Calculated properties

When Ga$_{6}$NP$_{4}$As (P3m1) is calculated with HSE06 hybrid DFT, the theoretical band gap is 0.29 eV.

We ran r2SCAN meta-GGA on C$_{8}$H$_{2}$Cl$_{4}$O$_{4}$ (C2/m) (under 4.5 GPa pressure) and found that its theoretical band gap is 3.50 eV.

We ran HISS on Mo$_{2}$Al$_{3}$ (I4/mmm) (under biaxial strain of -2.4% in the (001) plane) and found that its theoretical band gap is 0.00 eV.

We ran HSE06 hybrid DFT on La$_{5}$Ge$_{4}$ (C2/m) and found that its theoretical band gap is 0.00 eV.

When RuPt (Pmma) is calculated with BEEF-vdW, the theoretical band gap is 0.00 eV.

We ran HSE06 hybrid DFT on ordered CdS$_{0.6}$Se$_{0.4}$ (Immm) ([001]–[100] shear strain: +2.25%) and found that its theoretical band gap is 0.60 eV.

We ran DD-r²SCANH on Li3MoO3H3 (R3) and found that its theoretical band gap is 5.27 eV.

When C$_{36}$H$_{32}$O$_{4}$ (P$\bar{1}$) (under 2 GPa pressure) is calculated with PBEsol0, the theoretical band gap is 4.85 eV.

We ran rev-vdW-DF2 on MoSiO$_{2}$ (P3m1) (under 1 GPa pressure) and found that its theoretical band gap is 0.00 eV.

We ran GLLB-SC on KTlO (C2/m) (ε = +1.6% along [100], all other strain components zero) and found that its theoretical band gap is 2.93 eV.

We ran rVV10 on C$_{4}$H$_{6}$N$_{4}$O$_{3}$S$_{2}$ (P$\bar{1}$) and found that its theoretical band gap is 3.14 eV.

We ran r²SCAN+rVV10 on Sn2MnSe3S3 (Cm) (+1.5% biaxial strain in the (001) plane) and found that its theoretical band gap is 0.25 eV.

We ran HSE06+D3 on C$_{18}$H$_{4}$Cl$_{4}$N$_{4}$S$_{4}$ (P$\bar{1}$) (under 0.5 GPa pressure) and found that its theoretical band gap is 1.92 eV.

We ran PBEsol+D3(BJ) on α-zinc phosphide (under biaxial strain of -2% in the (001) plane) and found that its theoretical band gap is 0.24 eV. In experiments on unstrained Zn3P2 (P42/nmc), the band gap is 1.5 eV.

When simple cubic arsenic is calculated with HSE06 hybrid DFT, the theoretical band gap is 0.00 eV. Measurements on As (grey amorphous) find a band gap of 1.2 eV (300 K).

We ran HSE06 hybrid DFT on FeVAs2O8F2 (No. 2) and found that its theoretical band gap is 2.49 eV.

When TiNb$_{3}$C$_{2}$P$_{2}$ (P3m1) is calculated with AM05, the theoretical band gap is 0.00 eV.

When BaPtN (P4$_{2}$/mmc) ([100]–[001] shear strain: +2.25%) is calculated with DFT (PBEsol), the theoretical band gap is 0.00 eV.

When Li2O (Pnma) is calculated with HSE06 hybrid DFT, the theoretical band gap is 7.55 eV. When Li2O (Fm-3m) is measured, the band gap is 8.0 eV.

When H4PbNCl3 (R3) is calculated with HSE06 hybrid DFT, the theoretical band gap is 3.44 eV.

We ran HSE06 hybrid DFT on lanthanum bismuthide (P4/mmm) (under 3 GPa pressure) and found that its theoretical band gap is 0.00 eV. In experiments on LaBi (NaCl type, Fm-3m) at ambient pressure, the band gap is 0 eV (a metal, no gap).

We ran rVV10 on C2H6N10S2 (P-1) (-0.5% biaxial strain in the (001) plane) and found that its theoretical band gap is 2.15 eV.

When Mg$_{3}$HfSe$_{2}$Br$_{6}$ (P2$_{1}$/c) is calculated with HSE06 hybrid DFT, the theoretical band gap is 2.68 eV.

When SrTlO$_{6}$I (P312) (ε = -3% along [1$\bar{1}$00], all other strain components zero) is calculated with WC, the theoretical band gap is 1.98 eV.